Simulation summary

At the DFT-PBEsol level, the rubidium silver cadmium telluride RbAgCdTe₂ (space group I4̄m2) shows a ΔHf of -0.54 eV/atom. At the PBEsol+D3(BJ) level, MgCd4SeTe4 (space group R3m) (remark: doubtful: it includes the strain energy of another functional's geometry) shows a ΔHf of -0.39 eV/atom. At the DFT-r2SCAN level, the zinc gallium silicide Zn₄GaSi (space group Pmmm) shows a ΔHf of 0.19 eV/atom. In the lab, PtSb2 (Pa-3) shows a formation enthalpy of -161 kJ/mol (at 298 K, by direct synthesis calorimetry). According to RPA@r²SCAN, PtSb2 (space group Fm-3m) has a ΔHf of -0.24 eV/atom. At the r²SCAN+D3(BJ)-ATM level, CuGaC₄PN₃ (space group R3m) shows a ΔHf of 0.45 eV/atom. At the r²SCAN+D3(BJ)-ATM level, the yttrium hafnium niobium silicide Y₂HfNbSi₂ (space group P4̄m2) shows a ΔHf of -0.71 eV/atom. At the DFT-r2SCAN level, Ba2PtAl2 (space group R-3m) shows a ΔHf of -0.64 eV/atom. According to DFT-r2SCAN, the cobalt iridium nickel silicide Co₃Ir₃Ni₂Si₄ (space group I4̄2m) has a ΔHf of -0.32 eV/atom. At the DFT-PBEsol level, ordered In₀.₅Ga₀.₅P₀.₇₅Sb₀.₂₅ (space group Amm2) shows a ΔHf of -0.18 eV/atom. At the DFT-HSE06 level, ordered Ba₀.₈Ca₀.₂O (space group I4/m) shows a ΔHf of -2.59 eV/atom. At the DFT-r2SCAN level, the cadmium tin sulfide Cd₃SnS₄ (space group P4/mmm) shows a ΔHf of -0.65 eV/atom. At the DFT-PBEsol level, Li₂GeO₃ (space group P2₁2₁2₁) shows a ΔHf of -1.92 eV/atom. According to DFT-PBEsol, Nb₂MoAl intermetallic (space group P4₂/mmc) has a ΔHf of -0.20 eV/atom. According to PET-MAD-S 1.6 (machine-learned potential), cubic CaZrF6 (space group Fm-3m) has a ΔHf of -4.13 eV/atom. According to DFT-r2SCAN, ordered LiCaP₀.₅As₀.₅ (space group P6̄m2) has a ΔHf of -1.19 eV/atom. At the MS2 level, Re2CoGa (space group F-43m) (remark: doubtful: it includes the strain energy of another functional's geometry) shows a ΔHf of 0.01 eV/atom.